Mg2PdAl (space group P4/mmm) was studied in OFR2, where its mean atomic volume equals 16.6 Å^3/atom.
CaFe2Si2 (space group I4/mmm) (-3% uniaxial strain along [001]) was studied in DFT-LDA, where its mean atomic volume equals 14.3 Å^3/atom.
Within GFN1-xTB (tight binding), S8SnTi3 (space group R-3m) (remark: doubtful: it relaxed to a cell whose proportions differ from the given one's by over 8%) is found to have a mean atomic volume of 17.4 Å^3/atom.
Ti3Ag3Au (space group Cmmm) (-2.4% biaxial strain in the (010) plane) was studied in PET-OMat-S (machine-learned potential), where its mean atomic volume equals 16.9 Å^3/atom.
Ni3Sn (space group P63/mmc) (+1% uniaxial strain along [0001]) was studied in MACE-MPA-0 (machine-learned potential), where its mean atomic volume equals 13.0 Å^3/atom. When unstrained Ni3Sn (P63/mmc) is measured, the volume is 12.89 Å³/atom (diffraction).
Within DFT (PBEsol), Al4As4GaN (space group Imm2) is found to have a mean atomic volume of 20.0 Å^3/atom.
Within DFT (PBEsol), BiBr6CaCs (space group P312) is found to have a mean atomic volume of 41.8 Å^3/atom.
Within SevenNet-0 (machine-learned potential), YGaN2 (space group R-3m) is found to have a mean atomic volume of 12.2 Å^3/atom.